DFT results

According to r²SCAN, hexagonal palladium monotelluride has an elastic Debye temperature of 179.2 K. Experimentally, it has a Debye temperature of 213 K (NiAs-type hexagonal, single crystal, calorimetric, low-temperature specific heat).

At the EAM (force field) level, CoNi2Pd in #123 shows a volume of 12.1 Å³/atom.

At the HSE03 level, cadmium(II) sulfide (CdS) in #119 (with the lattice vectors of MnS) shows a theoretical band gap of 2.19 eV. When unstrained CdS (phase not stated) is measured, the band gap is 2.3 eV (Pt-loaded photocatalyst).

At the HSE06 level, KCu4S3 in P4/mmm (-2% biaxial strain in the (001) plane) shows a theoretical band gap of 0.00 eV. Measurements on unstrained KCu4S3 (P4/mmm) find a band gap of 0 eV (metallic, no gap).

According to r²SCAN, Gd2S3-type yttrium(III) oxide (biaxial ε∥ = +1.6%, (001) plane) has a lattice constant a of 6.073 Å, a lattice constant b of 3.369 Å, a lattice constant c of 12.72 Å, a density of 5.762 g/cm³, a mean distance to the nearest neighbour of 2.279 Å and a shortest distance from O to its first shell of neighbours of 2.255 Å. In experiments on unstrained Y2O3 (cubic, Mn2O3 type, Ia-3), the density is 5.01 g/cm³ (X-ray cell dimensions).

At the r²SCAN level, Ir7Cd in #225 shows a formation energy of 0.11 eV/atom.

At the HSE06 level, CsHI2 in #140 (-1.5% uniaxial deformation along [100]) shows a theoretical band gap of 4.75 eV.

According to WC, Ru4PdGa5 in P4/mmm has a volume of 13.7 Å³/atom.

At the SevenNet-0 (machine-learned potential) level, V5W2Cr in I4/mmm shows a volume of 13.7 Å³/atom.

According to PBEsol, CeRuSbO in #129 has a volume of 18.1 Å³/atom.

According to HSE06+D3(BJ), W2SSe3 in #12 (remark: doubtful: it includes the strain energy of another functional's geometry) has an energy relative to the Imm2 order of 0.070 meV/atom.

At the GW (G0W0@r2SCAN) level, selenium trioxide (SeO3) in #114 shows a theoretical band gap of 5.51 eV.

According to HSE06, TaCoPtAl5 in #25 (remark: without LO-TO splitting) has a highest zone-center phonon frequency of 413 cm-1.

According to HSE06, a sheet of Hf4ZrSe10 has an ionization energy of 6.20 eV.

According to r²SCAN, LuCuO2 in #166 has a mean electron effective mass of 0.67 m_e.

According to SCAN, LuInSe2 in #160 (remark: doubtful: it includes the strain energy of another functional's geometry) has a formation energy of -1.37 eV/atom.

At the PET-OMat-S (machine-learned potential) level, Fe4Pt4Ni in I4/mmm (at 8 GPa) shows a volume of 12.5 Å³/atom.

At the r²SCAN level, Mg6TiO8 in #225 (uniaxially strained by +2% along [001], zero transverse strain) shows a hole mass (harmonic mean over directions) of 1.954 m_e, an energy relative to the unstrained cell of 3.030 meV/atom and a uniaxial stress, positive in tension of 4.695 GPa.

At the optPBE-vdW level, YCrFeCoC in #47 shows a density of states within about 0.2 eV of the Fermi level of 0.918 states/eV per atom, a spin polarisation near the Fermi level of -8.97 % and a largest spin moment on one atom of 1.468 μB.

According to MGGAC, WMoIr2Co4 in Amm2 has a net magnetic moment of 0.49 μB/atom.

According to LDA, potassium hydrogen fluoride (KHF2) in #166 has a shear modulus (Hill average) of 4.13 GPa, a Young's modulus (Hill average) of 11.90 GPa, a Poisson's ratio (Hill average) of 0.442, a longitudinal speed of sound in a polycrystal of 4.360 km/s and a transverse speed of sound in a polycrystal of 1.408 km/s.

At the PBEsol level, AgTeS2 in #31 shows a volume of 23.1 Å³/atom.

At the PBEsol level, Ag9InSn2 in #187 (biaxial ε∥ = +3%, (0001) plane) shows a density of states within about 0.4 eV of the Fermi level of 0.310 states/eV per atom and a mean in-plane stress, positive in tension of 3.556 GPa.

According to TASK, Ni3Co3Ga2 in #47 (biaxial ε∥ = +2.4%, (001) plane) has a net magnetic moment of 0.73 μB/atom.